Calculated properties

At (space group #64), sheet, 2L by r²SCAN+D3(BJ) => electron affinity χ 5.00 eV
H$_3$CdSI$_3$ (space group #1), sheet, 1L by r²SCAN+rVV10 (remark: doubtful) => electron affinity χ 2.81 eV
PtTeCl$_2$, sheet by DFT-HSE06 => electron affinity χ 4.75 eV
GeSe, Al$_\text{Ge}$ defect in a sheet, doped with 3.7% aluminum by DFT-PBEsol (remark: doubtful) => electron affinity χ 3.83 eV
ZnHgBeTe$_3$ (space group #44), (010) surface plane, 6.4 Å thick film by DFT (LDA) => electron affinity χ 3.93 eV
ScSb$_5$Se$_6$Te$_3$ (space group #8), sheet, 2L by HISS (remark: doubtful) => electron affinity χ 3.70 eV
Ga$_2$GeO$_5$ (space group #63), (001) surface plane, 14.4 Å thick film by HISS => electron affinity χ 3.24 eV
GeS (space group #156), sheet, 5L by r²SCAN+rVV10 (remark: doubtful: the smearing may have much effect on the result) => electron affinity χ 6.27 eV; vs measured: GeS (Pnma): electron affinity = 4.11 eV (photoemission ionisation energy minus band gap)
HgZnTe2 (space group I-42d), (110) surface, 13.4 Å film by MS-B86bl => electron affinity χ 4.01 eV
AcAt3, (0001) film, about 12 Å thick, with Br for the outermost At by DFT-PBEsol => electron affinity χ 3.05 eV
WBaN$_3$ (space group #12), (001) surface plane, 12.4 Å thick film by DFT-PBEsol => electron affinity χ 2.24 eV
CdMg$_2$O$_3$ (space group #9), (010) surface plane, 15.1 Å thick film by HLE17 => electron affinity χ 3.99 eV
CdAg$_2$P$_2$S$_6$, neutral P$_\text{S}$ defect in a sheet, supercell of 33 atoms by DFT-HSE06 (remark: doubtful) => electron affinity χ 5.13 eV
FeCN2 (space group P63/mmc), (11-20) surface, 4.6 Å film by DFT-HSE06 (remark: not the ground state; doubtful) => electron affinity χ 3.24 eV
SnLa$_3$Sb$_2$ (space group #71), (100) surface plane, 9.0 Å thick film by DFT-HSE06 (remark: doubtful) => electron affinity χ 3.55 eV
AlScY$_2$N$_4$ (space group #12), (010) surface plane, 4.9 Å thick film by HSEsol => electron affinity χ 2.36 eV